crystal & symmetry & case & measured & method & remark & result \\
\hline
orthorhombic CuSrO$_2$ & - & under biaxial strain of -1% in the (010) plane & unstrained CuSrO2 (Cmcm): highest zone-centre phonon = 580 cm⁻¹ (single crystal, polarized far-infrared reflectivity fit) & PET-OMAD-S (machine-learned potential) & without LO-TO splitting & highest Γ-point phonon frequency 571 cm-1 \\
Nb2MoCu & P4/mmm & - & - & MACE-MPA-0 (machine-learned potential) & - & formation energy from the elements 0.0 eV/atom \\
AgYO$_2$ & P6$_3$/mmc, #194 & pressure: 12 GPa & - & DFT-PBEsol & - & average ε$_∞$ 5.404; n$_∞$ (orientational average) 2.325 \\
VTiC$_2$ & R$\bar{3}$m, #166 & - & - & DFT-PBEsol & - & mean atomic volume 9 Å^3/atom \\
SnCo$_2$Sc & Fm$\bar{3}$m, #225 & pressure: 15 GPa & SnCo2Sc (Fm-3m) at ambient pressure: a = 6.19 Å (298 K) & DFT-r2SCAN & - & a-axis lattice constant 6.003 angstrom; D$_{calc}$ 8.646 g cm⁻³; average distance from each atom to its closest neighbor 2.599 angstrom; minimum first-shell distance around Sc 2.599 angstrom; longest center-to-vertex distance in the Sc coordination polyhedron 2.599 angstrom; dilatation ΔV/V -8.300 % \\
PbHgK$_2$O$_4$ & P2/m, #10 & - & - & mBJ & - & m$_h$* (harmonic average over directions) 1.764 m_e \\
Ga$_2$AgLa & R$\bar{3}$m, #166 & - & - & DFT-PBEsol & - & direction-averaged ρλ 15.40 10⁻¹⁶ Ω m²; basal-plane ρλ 13.62 10⁻¹⁶ Ω m²; bulk resistivity × MFP, c direction 20.86 10⁻¹⁶ Ω m²; Poisson's ratio from the Hill-averaged bulk and shear moduli 0.295; aggregate compressional wave velocity V$_P$ 4.059 km s⁻¹; transverse wave speed c$_T$ in a polycrystalline solid 2.188 km s⁻¹ \\
Be2Hg2ZnS5 & I-4m2 & - & - & DFT-PBEsol & - & electron band mass 0.15 m_e \\
Zn$_2$LiNaK$_2$O$_4$ & Cm, #8 & in the Rb$_2$NaLiZn$_2$O$_4$ lattice & - & DFT-r2SCAN & - & average distance from each atom to its closest neighbor 2.146 angstrom; mean first-shell distance at the K site 3.112 angstrom \\
SnTi$_2$O$_6$ & P$\bar{3}$1m, #162 & - & - & DFT-HSE06 & - & calculated band-gap energy 3.5 eV \\
B11 AgTi & - & - & - & DFT-r2SCAN & - & unscreened plasma energy averaged over polarisation directions 4.386 eV; free-carrier plasma energy in the ab plane 4.785 eV; free-carrier plasma energy in the c direction 3.451 eV; direction-averaged ρλ 18.03 10⁻¹⁶ Ω m²; basal-plane ρλ 16.73 10⁻¹⁶ Ω m²; bulk resistivity × MFP, c direction 21.36 10⁻¹⁶ Ω m² \\
In$_4$PAsSb$_2$ & Amm2, #38 & - & - & PET-MAD-S 1.6 (machine-learned potential) & - & formation energy from the elements -0.3 eV/atom \\